DFT results

formula, symmetry, system, experiment, method, remark, result
InGaN2, P3m1, +1% (10-10) biaxial strain, -, LDA, -, "energy relative to the unstrained cell 2.465 meV/atom; mean in-plane stress, positive in tension 3.053 GPa"
Pb3CdTe4, Imma, -2.4% (100) biaxial strain, -, GFN1-xTB (tight binding), -, "energy relative to the unstrained cell 26.27 meV/atom; mean in-plane stress, positive in tension -6.380 GPa"
InAlSb2, P-4m2, -, -, r2SCAN, -, lattice constant a 4.499 Å; lattice constant c 6.368 Å; density 4.965 g/cm³; mean distance to the nearest neighbour 2.726 Å; shortest distance from In to its first shell of neighbours 2.819 Å; longest distance from In to its first shell of neighbours 2.819 Å
W2MoSi6, C2/m, -, -, rev-vdW-DF2, -, density of states within about 0.2 eV of the Fermi level 0.084 states/eV per atom
InGaS2, -, sheet, -, WC, -, calculated band gap 2.0 eV
rubidium dihydrogen orthophosphate (RbH2PO4), P21/m, -, RbH2PO4 (I-42d): formation enthalpy = -1569.7 kJ/mol (298 K), PBE, -, formation energy -1.8 eV per atom
rhenium(VI) chloride (ReCl6), R-3, uniaxial strain ∥ [0001]: -3%, -, LDA, doubtful, "energy relative to the unstrained cell 3.623 meV/atom; uniaxial stress, positive in tension -1.911 GPa"
GeSiO4, P21/c, on the lattice of SnSiO4, -, PBEsol, -, electron effective mass 0.14 electron masses
ScInAlN3, C2/m, -, -, LDA, -, formation energy -1.2 eV per atom
GeSiN2O, P21, -, -, PBEsol, doubtful, longest distance from O to its first shell of neighbours 1.779 Å
TaNbO4, Cmmm, -, -, CHGNet 0.3.0 (machine-learned potential), -, volume 12 Å³ per atom
Sn2Ge3Si3, P3m1, at 4 gigapascals, -, PET-OMAD-S (machine-learned potential), -, lowest optical phonon at the zone centre (negative if imaginary) 20.95 cm⁻¹
Ga3AlN4, Pm, -, "Ga3AlN4 (alloy, P63mc): band gap = 3.95 eV (film, 106 nm, 300 K, spectroscopic ellipsometry)", HSE06@PBE, -, calculated smallest direct gap 3.721 eV
magnesium monoxide (MgO), -, -, "volume = 9.35 Å³/atom (300 K, diffraction)", r²SCAN+rVV10, -, volume 9 Å³ per atom
Ge5SiC2, R3m, +1% (0001) biaxial strain, -, r2SCAN, -, density of states within about 0.2 eV of the Fermi level 0.078 states/eV per atom
Pt6TiSi2, P-6, at 9 gigapascals, -, MACE-MPA-0 (machine-learned potential), -, volume 15 Å³ per atom